crystal & symmetry & system & functional & result & experiment \\
\hline
NdRu2BeC & Cmcm, no. 63 & - & DFT-r2SCAN & energy of formation -0.3 eV/atom & - \\
delafossite CuScO$_2$ & No. 166 & - & DFT-r2SCAN & volume 13 Å³/atom & volume 12.75 Å³/atom (diffraction) \\
SrLa$_4$Cd$_2$ & No. 139 & - & PBEsol with the coupling to phonons & Sommerfeld coefficient γ 36.73 mJ/(mol K²) & - \\
LiAsTe2 & Cc & - & r2SCAN, of the electrons alone, at long wavelengths & birefringence 1.500; refractive index 4.360 & - \\
BeNH & No. 129 & - & DFT-PBEsol & change of the gap with temperature near 300 K at a fixed lattice -0.180 meV/K; electronic permittivity in PBEsol 3.4; static permittivity in PBEsol 5.5; mean energy of the polar phonons in PBEsol 121 meV & - \\
Ca$_2$MgPN & No. 46 & - & r2SCAN, for one domain at 0 K & size of the longitudinal piezoelectric coefficient d along c 6.8 pC/N & - \\
BaCdBiP & No. 139 & - & r2SCAN+rVV10 & calculated band gap 0.0 eV & - \\
K2PtCl6-type K$_2$SiH$_6$ & - & - & DFT-r2SCAN & net moment 0.0 μB/atom & - \\
Sb2Br9 & P-3m1 & - & r2SCAN+rVV10 & density 3.62 g/cm³; energy above competing phases 125 meV/atom; cohesive energy 2.08 eV/atom; states at Fermi level 0.27 per eV per atom & - \\
Ra$_2$AuBi & No. 225 & carriers: holes & full matrix elements in PBEsol, on HSE06's bands & hole mobility from full matrix elements 140 cm²/(V s) & - \\
Pb$_2$ScF$_7$ & No. 71 & - & DFT-HSE06 & calculated least direct gap 5.33 eV & - \\
AlAsO$_3$ & No. 162 & - & r2SCAN+D4 & net moment 0.0 μB/atom & - \\